monoclinic Co2P2O7 (space group P21/c, No. 14) | DFT-PBEsol (remark: not the ground state) | highest spin magnetic moment among all atomic sites 2.538 Bohr magnetons
orthorhombic Fe2Mo3Cr (space group Amm2, No. 38) | PBEsol+DMFT | long-time d-shell moment in the paramagnet (maximum over sites) 1.607 Bohr magnetons | largest instantaneous d-shell moment m_inst 2.268 Bohr magnetons
kieserite-type H2CoSO5 | DFT (r2SCAN) | highest spin magnetic moment among all atomic sites 2.727 Bohr magnetons
tetragonal IrTa4 (space group I4/m, No. 87), (100) slab, d_slab = 10.7 Å | DFT-PBEsol | WF 3.92 eV
TiZnGa (space group P-6m2), (11-20) surface, 8.4 Å film | HSEsol | WF 4.70 eV
orthorhombic GaInSc2N4 (space group Pmmm, No. 47), C at the N position (next to 2 Ga and 4 Sc), 1 of 16 replaced | DFT (r2SCAN) | energy of substitution 3.98 eV
RbC2O2 (space group P-1), As substituting for C, 1 in 12 | SCAN (remark: doubtful: it includes the strain energy of another functional's geometry) | energy of substitution 1.94 eV
orthorhombic Ni3B (space group Cmcm, No. 63), Zn at the Ni position (14-fold site), 1 of 18 replaced | hybrid DFT (HSE06) | energy of substitution -0.15 eV
Hf4Ti3CN6 (space group R3m) | SG4 | mean density of states in a window of roughly ±0.4 eV centred on E_F 0.343 states/eV per atom
HgSe (space group Pmmn) | DFT-PBEsol | volume per atom 31.5 Å³/atom; vs experiment: HgSe (F-43m): volume = 27.98 Å³/atom (diffraction)
monoclinic SnCu2Ca2 (space group C2/c, No. 15) | DFT (LDA) | mean density of states in a window of roughly ±0.4 eV centred on E_F 0.390 states/eV per atom
monoclinic CuScBaTe3 (space group P21/m, No. 11) | SevenNet-l3i5+D3(BJ) (machine-learned potential) | formation energy per atom -1.15 eV atom⁻¹
monoclinic Ir3Ba2O8 (space group C2/m, No. 12) | r2SCAN+D3(BJ)-ATM (remark: doubtful: the average over energy may be far from the value at the Fermi level itself, and can even change the other way) | mean density of states in a window of roughly ±0.4 eV centred on E_F 0.437 states/eV per atom
trigonal Ni2HfAs2 (space group P-3m1, No. 164), (11-20) slab, d_slab = 3.9 Å | DFT-PBEsol | WF 4.65 eV
monoclinic Zr4Sr3BaO12 (space group Pm, No. 6), La at the Zr position (site 1 of 2), 1 of 8 replaced | hybrid DFT (HSE06) | computed max. energy gap near E_F 4.465 eV | computed E_gap (HOMO-LUMO) 0.000 eV | total spin magnetic moment of the cell 1 Bohr magnetons | highest spin magnetic moment among all atomic sites 0.234 Bohr magnetons
hexagonal Rh3V (space group P63/mmc, No. 194), (0001) slab, d_slab = 12.8 Å | OFR2 (remark: doubtful: it includes the strain energy of another functional's geometry) | surface energy σ 2.56 J/m^2
orthorhombic SnGa3Ba2 (space group Pmm2, No. 25), neutral Sn on the Ga site (next to 2 Ga and 1 Sn), 24-atom cell, μ_i = μ_i(pure element) | DFT-PBEsol | formation enthalpy -0.17 eV
tetragonal SnBe2SiAs4 (space group I-4, No. 82) | PET-MAD-S 1.6 (machine-learned potential) | bulk elastic modulus 70 GPa
trigonal Cu4Ni3Co3 (space group P3m1, No. 156), Ir at the Co position (next to 9 Co and 3 Cu), 16.7% Ir-doped | AM05 | mean density of states in a window of roughly ±0.4 eV centred on E_F 0.907 states/eV per atom | spin polarization near E_F -40.65 % | total spin magnetic moment of the cell 11.43 Bohr magnetons | highest spin magnetic moment among all atomic sites 1.739 Bohr magnetons
monoclinic Cu3Ba2O5 (space group C2/m, No. 12), Zn at the Cu position (4-fold site), 1 of 15 replaced | DFT (r2SCAN) | energy of substitution -0.97 eV
rocksalt YS, Te at the S position, 1 of 16 replaced | DFT-PBEsol | mean density of states in a window of roughly ±0.4 eV centred on E_F 0.454 states/eV per atom
hexagonal Hf4C2AsS (space group P-6m2, No. 187) | DFT (r2SCAN) | mean density of states in a window of roughly ±0.2 eV centred on E_F 0.330 states/eV per atom
hexagonal-diamond Ge (space group P63/mmc, No. 194), substitutional Be impurity, 2.78% Be-doped | DFT (r2SCAN) | power reflection coefficient at 589 nm 38.53 % | real part of the complex refractive index at 589 nm 4.135 | imaginary refractive index (589 nm) 0.732 | real part of the complex refractive index at 193 nm 0.983 | imaginary refractive index (193 nm) 2.716
TiCo4Cu (space group F-43m), Zn substituting for Cu, 1 in 4 | DFT-PBEsol | energy of substitution -0.55 eV